Computed values

SrCdO2 (R-3m)
functional: HSE06
computed least direct gap: 3.71 eV

BiRe2O6 (C2/c)
functional: r²SCAN
density: 10.26 g/cm³
energy above competing phases: -12 meV/atom
cohesive energy: 5.44 eV/atom
states at Fermi level: 0.25 per eV per atom

(211) YPd surface (Pm-3m)
functional: r²SCAN
work function: 3.07 eV

Ba2IrH5 (I4mm)
functional: PBE
computed least direct gap: 0.38 eV

MnCo5Be2 (R-3m)
functional: r²SCAN
formation energy: -0.09 eV per atom

defect chalcopyrite HgGa2Te4
functional: r²SCAN
volume: 32.7 Å³ per atom

RbBiO3 (P3), compare: structure
functional: RPBE against the same structure
energy in RPBE above the lower structure in its try's report: 25 meV per atom

TiO2-B
functional: r²SCAN
computed band gap: 3.20 eV
measured: band gap 3.0 eV (TiO2 (B), n-type)

LaNiB4 (Cmmm)
functional: r²SCAN
magnetic moment: 0.00 μB per atom

Tl2EuF8 (I4/mmm)
functional: r²SCAN+rVV10
remark: the magnetic order is undecided
magnetic moment: 0.58 μB per atom

P2O2F4 (P21/m)
functional: r²SCAN+D4
computed least direct gap: 6.01 eV

Rb3Gd2O5 (Pm)
functional: r²SCAN
volume: 18.4 Å³ per atom

AgInSe2 (R-3m)
functional: r²SCAN+rVV10
density: 7.13 g/cm³
energy above competing phases: 23 meV/atom
cohesive energy: 3.28 eV/atom
states at Fermi level: 0.17 per eV per atom
measured: AgInSe2 (I-42d): cohesive energy 3.122 eV per atom (heat of atomization); AgInSe2 (chalcopyrite, I-42d): density 5.82 g/cm³ (298 K)

KCoAsO4 (R-3)
functional: r²SCAN+U+rVV10
largest atomic moment: 2.61 μB
magnetisation: 0.00 T
lead of parallel spins over the best other order: -1 meV per magnetic atom
measured: saturation moment per atom 0.3143 μB (powder, in a saturating field, 2 K, SQUID magnetisation)

Ba4ZrSnO8 (Cmmm)
functional: r²SCAN
formation energy: -3.00 eV per atom

NbSe2ICl (P-1)
functional: r²SCAN with spin-orbit coupling
spin splitting at the valence edge in r2SCAN: 0.000 meV
Rashba coefficient of the valence edge in r2SCAN: 0.00 eV Å
spin splitting at the conduction edge in r2SCAN: 0.000 meV
Rashba coefficient of the conduction edge in r2SCAN: 0.00 eV Å
valley splitting of the valence edge in r2SCAN: 0.000 meV

CuBS2 (Pna21)
functional: PBE
volume: 14.3 Å³ per atom

AgSbS2 (Fd-3m)
functional: HSE06
formation energy: -0.16 eV per atom
measured: AgSbS2 (phase not stated): formation enthalpy -103 kJ/mol, or -0.267 eV/atom (298 K, EMF)

Ba3Ti2O6(O2) (Cm)
functional: r²SCAN
magnetic moment: 0.00 μB per atom

Na3BiCdO5 (P-1)
functional: r²SCAN
remark: the crystal is unstable
energy to give off O2: 1.53 eV per molecule

RbClO3 (P213)
functional: PBE
magnetic moment: 0.00 μB per atom

RbKInGa2 (I4/mmm)
functional: r²SCAN
magnetic moment: 0.00 μB per atom

Fe2TeO6 (Cm)
functional: r²SCAN+rVV10
magnetic moment: 0.00 μB per atom

Y2CoN3 (Immm)
functional: r²SCAN
computed band gap: 0.00 eV